Simulation summary

Crystal, Space group, Case, measured, Functional, Remark, Result
In3 N1 Sb2, #156, -, -, r²SCAN, -, mean density of states in a window of roughly ±0.2 eV centred on EF 0.205 states/eV per atom
alpha-cobalt metal, -, -, "ordered moment = 1.71 μB (powder, for Co)", LDA, -, mean density of states in a window of roughly ±0.2 eV centred on EF 0.823 states/eV per atom; spin polarisation near the Fermi level -58.28 %; largest local spin magnetic moment μ_spin 1.591 μB
Al3 Cd1, #187, -, -, r²SCAN, doubtful, mean density of states in a window of roughly ±0.2 eV centred on EF 0.295 states/eV per atom; average Fermi velocity 11.30 10⁵ m/s
Co1 Ge2 Ni3 Si2, #6, +0.5% [001] uniaxial strain, -, PBEsol, -, mean density of states in a window of roughly ±0.2 eV centred on EF 0.300 states/eV per atom; ΔE vs. the undeformed cell 0.123 meV atom⁻¹; uniaxial stress σ (positive in tension) 0.647 GPa
Al4 Cu1, #68, -, -, PBE, -, mean density of states in a window of roughly ±0.2 eV centred on EF 0.332 states/eV per atom
VSnS2Se2, -, sheet, -, rSCAN, -, mean density of states in a window of roughly ±0.2 eV centred on EF 0.419 states/eV per atom; spin polarisation near the Fermi level 65.85 %
Fe1 Ni5 Pt2, #123, -, -, PBEsol, -, mean density of states in a window of roughly ±0.2 eV centred on EF 1.274 states/eV per atom; spin polarisation near the Fermi level -56.12 %; largest local spin magnetic moment μ_spin 2.890 μB
ordered Sn₀.₃₇₅Ge₀.₆₂₅, #8, [010]–[100] shear strain: +4.5%, -, PBE, -, mean density of states in a window of roughly ±0.2 eV centred on EF 0.178 states/eV per atom; ΔE vs. the undeformed cell 3.953 meV atom⁻¹; tangential stress 1.001 GPa
C1 Hf2 Si1, #59, -, -, optB88-vdW, -, mean density of states in a window of roughly ±0.2 eV centred on EF 0.232 states/eV per atom
manganese aluminum, #123, -, "MnAl (τ, P4/mmm): ordered moment = 1.94 μB (for Mn)", PBE, -, mean density of states in a window of roughly ±0.2 eV centred on EF 0.547 states/eV per atom; average Fermi velocity 4.635 10⁵ m/s; spin polarisation near the Fermi level -40.74 %; largest local spin magnetic moment μ_spin 2.341 μB; orientationally averaged unscreened plasma frequency 5.436 eV; Drude ħω_p (ab-plane component) 4.809 eV
SnSi3, P-4m2, on the lattice of GeSi3, -, LDA, doubtful, mean density of states in a window of roughly ±0.2 eV centred on EF 0.034 states/eV per atom
NiAuSi4, P4/mmm, at 4.5 GPa, -, PBE, doubtful, mean density of states in a window of roughly ±0.2 eV centred on EF 0.369 states/eV per atom